First-principles data

* trigonal Na7Cd2 [P-3m1, No. 164], (10-16) face: r2SCAN+rVV10 surface energy per unit area 0.36 J/m^2
* orthorhombic Mo2Si [Fddd, No. 70]: r2SCAN with the coupling to phonons electronic heat capacity coefficient calculated with r2SCAN, after any correction for spin-orbit interaction 4.98 mJ/(mol K²)
* orthorhombic Dy2YTaO7 [Cmcm, No. 63]: HSE06 formation energy from the elements -3.55 eV per atom
* Ca6N3I2Cl [P-3m1], temperature: 300, grain: 20, mass of: Cl, mass: 79.9: Boltzmann equation in r2SCAN, with Cl's mass set to 79.9 relative coherence contribution to the lattice thermal conductivity at 300 K (BTE, r2SCAN, one element's mass changed) 4.68 %, relative weight of four-phonon processes in the scattering of heat-conducting phonons at 300 K after changing the mass of one atomic species (r2SCAN Boltzmann transport) 7.7 %, phonon mean free path at 50% cumulative lattice thermal conductivity at 300 K (BTE, r2SCAN, one element's mass changed) 12.1 nm, κ_ph,a (300 K, r2SCAN BTE, modified mass for one atomic species) 4.78 W/(m·K), b-axis lattice thermal conductivity at 300 K (BTE, r2SCAN) with the atomic mass of one element changed 4.78 W/(m·K), κ_ph ∥ c (300 K, phonon BTE, DFT-r2SCAN, modified mass for one element) 2.14 W/(m·K)
* cubic Ga3AlSb4 [P-43m, No. 215], (331) face: r²SCAN (remark: may be polar) surface energy per unit area 0.73 J/m^2
* orthorhombic YMoO3 [Pnma, No. 62], temperature: 300: Boltzmann equation in PBEsol mean relative phonon linewidth at 300 K (BTE, PBEsol) 4.53 %, relative contribution of phonon coherences to the lattice thermal conductivity at 300 K (BTE, PBEsol) 19.46 %
* Sn7SiO16 [Immm]: Boltzmann equation in r2SCAN fraction of the phonon thermal conductivity carried by interband tunneling at 300 K (r2SCAN BTE) 4.00 %, max-to-min anisotropy ratio of the phonon thermal conductivity at 300 K from r²SCAN BTE calculations 1.17, 300 K lattice thermal conductivity (LTC) in the lowest-κ direction from r2SCAN Boltzmann transport calculations 15.40 W/(m·K), average phonon broadening relative to mode frequency at 300 K from the BTE with the r2SCAN functional 1.40 %, κ_l,avg (300 K, phonon BTE, r2SCAN) 16.58 W/(m·K)
* tetragonal BeAl2SiN4 [I-42m, No. 121], (102) face: r2SCAN+rVV10 VBM depth below vacuum 5.36 eV
* Al2MoO6 [P42/mnm]: DD-RSH-CAM with spin-orbit coupling calculated smallest vertical gap relative to the band gap E_g, both from DD-RSH-CAM 0.00 eV
* Ni2NbGa [P63/mmc], (10-16) surface: r²SCAN surface energy per unit area 2.50 J/m^2
* OsIr3 [Pm-3m]: G0W0 from r2SCAN inelastic lifetime τ of 2 eV electrons in the G0W0 approximation 4.0 fs, G0W0 electron inelastic mean free path at 2 eV 3.3 nm, G0W0 electron inelastic mean free path at 5 eV 2.1 nm, quasihole lifetime at 2 eV from one-shot GW 6.6 fs, inelastic mean free path (IMFP) of 2 eV holes from G₀W₀ 4.0 nm
* orthorhombic SrCuV2O7 [Pnma, No. 62]: harmonic phonons (r2SCAN+U, with PBEsol+U's Born charges) minimum Γ-point optical phonon frequency using r2SCAN with a Hubbard U correction (imaginary modes negative) -28 cm⁻¹, highest Γ-point phonon frequency without LO-TO splitting (r2SCAN+U) 1068 cm⁻¹, wavenumber of the softest cell-doubling mode from r²SCAN+U (negative when imaginary) -50 cm⁻¹, lowest phonon frequency ω_min in r2SCAN+U (negative if imaginary, otherwise set to 0) -50 cm⁻¹, maximum phonon frequency (r2SCAN+U) 1068 cm⁻¹
* cubic Ca3N2 [Ia-3, No. 206]: r2SCAN+rVV10 theoretical density 2.68 g cm⁻³, energy relative to the most stable decomposition products -67 meV per atom, cohesive energy (E_coh) 4.25 eV per atom [observed: density = 2.62 g/cm³]
* cubic Ti3Al2O [P4132, No. 213]: r2SCAN, harmonic min ω_opt(Γ) (r2SCAN, < 0 if imaginary) 175 cm⁻¹, r2SCAN maximum zone-center phonon frequency without the nonanalytic correction 463 cm⁻¹, minimum r2SCAN phonon frequency at cell-doubling zone-boundary points (negative if imaginary) 116 cm⁻¹, most negative vibrational frequency with the r2SCAN meta-GGA (0 if all frequencies are real) 0 cm⁻¹, upper limit of the r2SCAN phonon spectrum 463 cm⁻¹, r²SCAN mean phonon frequency 296 cm⁻¹
* orthorhombic Nd2CoN3 [Immm, No. 71], j: 0.2, double counting: fixed, bands: r2scan, kelvin: 600: r2SCAN+DMFT at 600 K with J = 0.2 eV and a fixed double counting, paramagnetic, with an assumed rate for phonons (remark: with mostly assumed scattering) electrical resistivity ρ of the paramagnetic phase at 600 K from DMFT 95 micro-ohm cm, thermopower S (DMFT, PM phase, 600 K) 12.1 μV K⁻¹
* tetragonal Sc2SiSe [I41/amd, No. 141], temperature: 300, grain: 20: Boltzmann equation in r2SCAN+rVV10 (remark: without scattering by electrons; metallic, and in good metals electrons carry most of the heat; the lattice part leaves out scattering by electrons, so may be too high) κ_l,avg (300 K, phonon BTE, r2SCAN) 23.79 W/(m·K), 300 K lattice thermal conductivity (LTC) in the lowest-κ direction from r2SCAN Boltzmann transport calculations 18.37 W/(m·K), max-to-min anisotropy ratio of the phonon thermal conductivity at 300 K from r²SCAN BTE calculations 1.44, orientationally averaged lattice contribution to the thermal conductivity for a crystallite size of 20 nm at 300 K (vdW-corrected r2SCAN) 8.15 W/(m·K)
* hexagonal SrNd4Si3O13 [P63, No. 173]: HSE06 (remark: 4f levels left out) calculated bandgap 6.37 eV
* orthorhombic Ti4BN2 [Cmcm, No. 63], (001) face: r²SCAN work function 3.90 eV
* tetragonal BeZnSi2P4 [I-4, No. 82]: time-dependent r2SCAN main EELS peak energy (TDDFT) 18.4 eV
* cubic Si3As4 [P-43m, No. 215]: r²SCAN ε_∞ (r2SCAN) 13.55
* monoclinic Sc3CoGe3 [C2/m, No. 12]: r2SCAN, with independent particles imaginary refractive index k of the film at 365 nm 2.25, 365 nm refractive index (RI) of the film 2.73
* TlAgCdTe3 [Cm], temperature: 300: Boltzmann equation in PET-OMat, on a structure that the potential relaxed and DFT didn't (remark: without scattering by electrons) κ_lat along the b axis at 300 K from the phonon Boltzmann equation with a machine-learned potential 1.86 W/(m·K), lattice thermal conductivity along the c axis at 300 K (BTE, MLIP) 1.67 W/(m·K)
* cubic BaZn [Pm-3m, No. 221]: r²SCAN resistivity ρ at 300 K 27.6 micro-ohm cm
* tetragonal YbPb [P4/mmm, No. 123]: r²SCAN cell volume per atom 28.3 Å³ per atom [observed: volume = 28.72 Å³/atom (diffraction)]
* wurtz-stannite Ag2CdGeS4, temperature: 600, bands: hse06, carriers: electrons, doping: 19: derived from AMSET without the carriers' screening of phonons (r2SCAN's bands fitted to HSE06's, with spin-orbit coupling), and from the phonons' Boltzmann equation (r2SCAN) figure of merit zT at 600 K and optimal electron doping, with κ_l scaled from its 300 K value 0.443
* LiNbO3-type ZnSnO3: PBEsol, with HSE06's band energies weighted electron mobility μ(m*_DOS/m_e)^(3/2) 28 cm²/(V s), μ_n (∥ c) 210 cm²/(V s)
* hexagonal CeGa2 [P6/mmm, No. 191], (11-22) face: r²SCAN surface energy per unit area 1.15 J/m^2
* calcite-type InBO3: HSE06 calculated minimum direct energy gap 5.19 eV
* TiCo4Al3 [R-3m], (01-18) surface: r²SCAN work function 4.77 eV
* orthorhombic ZrNiSb [Pnma, No. 62]: r²SCAN bulk modulus B 145 GPa
* trigonal InSiS3 [P-31m, No. 162]: strained cells' levels (r2SCAN, without spin-orbit coupling) conduction-band deformation potential 3.8 eV
* bcc Ba: r2SCAN+rVV10 bulk modulus B 9 GPa [observed: bulk modulus = 10.3 GPa (bcc, 298 K, annealed)]